Simulation summary

Crystal & Space group & Functional & Volume per atom [Å3/atom] & measured \\
\hline
BaMo(PO4)2 & C2/m & DFT (r2SCAN) & 14.2 & volume 14.06 Å³/atom (diffraction) \\
Ti$_{8}$N$_{5}$ & P$\bar{4}$m2 & DFT-PBEsol & 11.3 & - \\
MnCoGa & P4/nmm & DFT (r2SCAN) & 12.5 & - \\
monazite-type CaSO4 & P21/c & DFT (r2SCAN) & 11.9 & CaSO4 (Cmcm): volume 12.73 Å³/atom (diffraction) \\
HfAu & P4/nmm & DFT (r2SCAN) & 19.3 & - \\
BeCaSe$_{2}$ & I$\bar{4}$2d & hybrid DFT (HSE06) & 22.1 & - \\
wurtzite-stannite ZnAg$_{2}$GeS$_{4}$ & - & r²SCAN+rVV10 & 21.1 & - \\
La6CoPd2 & P21/c & DFT (r2SCAN) & 30.5 & - \\